Calculated properties

[r2SCAN] stannite Cu2ZnSiS4: V/N = 17.9 Å³ per atom [experiment: Cu2ZnSiS4 (Pmn21): volume = 18.26 Å³/atom (296 K, diffraction)]
[r2SCAN] CaSiF6 [R-3]: calculated minimum direct band gap = 8.78 eV